DFT results

Compound, Space group, experimental value, Method, Atomic volume [Å^3/atom]
rhombohedral indium(I) tetrafluoroborate, R3m, InBF4 (Pnma): volume = 16.09 Å³/atom (diffraction), r²SCAN, 16.8
triclinic CsK2As7P4, P-1, -, r²SCAN+rVV10, 29.9